First-principles data

At the PBE+U level, BaTi2FeF11 (I4/m) shows a formation energy of -3.51 eV/atom.

At the rev-vdW-DF2 level, hexagonal B2NAs (P-6m2) shows a volume per atom of 14.6 Å^3/atom.

At the GW (G₀W₀@PBE) level, CaMgCl4 (P4/mmm) shows a calculated electronic band gap of 5.63 eV.

According to rSCAN, cubic BiRb3Cl6 (Fm-3m) has a calculated electronic band gap of 4.43 eV.

In the lab, BiI (C2/m) shows an electron mass of 0.15 m_e (2.6e+18 carriers per cm³, in the basal plane, Shubnikov-de Haas cyclotron mass). At the PBE+D3(BJ) level, beta-bismuth monoiodide (uniaxial strain ∥ [100]: +1.5%, transverse dimensions constant) shows a CBM effective mass of 0.16 m_e.

At the DFT (LDA) level, orthorhombic ordered Hf0.5Ti0.5OsAs (Amm2) (-0.5% biaxial strain parallel to (100)) shows a maximum distance from As to its first-shell neighbors of 2.804 Å and a strain perpendicular to the (100) plane of 0.538 %.

According to PBE+U, rhombohedral Cr3GdB4O12 (R32) has a largest single-site spin moment (m_max) of 6.850 Bohr magnetons.

At the SevenNet-0 (machine-learned potential) level, Sc2Al2C2Sn (R3m) shows a lowest ω_opt(Γ) (< 0 if imaginary) of 41.87 cm⁻¹.

According to DFT (LDA), trigonal AlGaNAs (P3m1) (fixed GaAlNP cell) (remark: doubtful: differences from other cells or methods may come from unequal k-meshes, smearings or other settings) has a lowest ω_opt(Γ) (< 0 if imaginary) of 74.19 cm⁻¹.

According to revPBE+U, Lu2Ru3Fe3Si4 (P2/m) (on the lattice of La2Ru3Fe3Si4) has a density of electronic states g(E) within roughly 0.4 eV on either side of the Fermi level of 0.772 states/eV per atom, a spin polarization near the Fermi level of -39.39 % and a largest single-site spin moment (m_max) of 1.625 Bohr magnetons.

At the TPSS level, orthorhombic Sn2Cu3Ni3 (Pmm2) (+1% biaxial strain parallel to (001)) shows a calculated electronic band gap of 0.00 eV.

At the DFT-PBEsol level, trigonal MoTi2TaCN3 (P3m1) shows a total magnetic moment per atom of 0.14 μB per atom.

At the MACE-MPA-0 (machine-learned potential) level, trigonal InAgTl2Cl6 (P-3m1) shows a formation energy of -1.06 eV/atom.

At the DFT-PBE level, hexagonal Ag2Co3Ce (P6/mmm) (remark: doubtful) shows a density of electronic states g(E) within roughly 0.2 eV on either side of the Fermi level of 1.132 states/eV per atom, a spin polarization near the Fermi level of -63.28 % and a largest single-site spin moment (m_max) of 1.478 Bohr magnetons.

According to rev-vdW-DF2, NbW3Se5Te3 (Cm) (+3% biaxial strain in the (100) plane) has a strain energy of 21.86 meV atom⁻¹ and a mean biaxial stress (tension positive) of 4.807 GPa.

According to DFT-PBEsol, cubic PbCdLi2 (Fm-3m) (remark: without LO-TO splitting) has a maximum zone-center phonon frequency (no LO-TO splitting) of 290 cm⁻¹.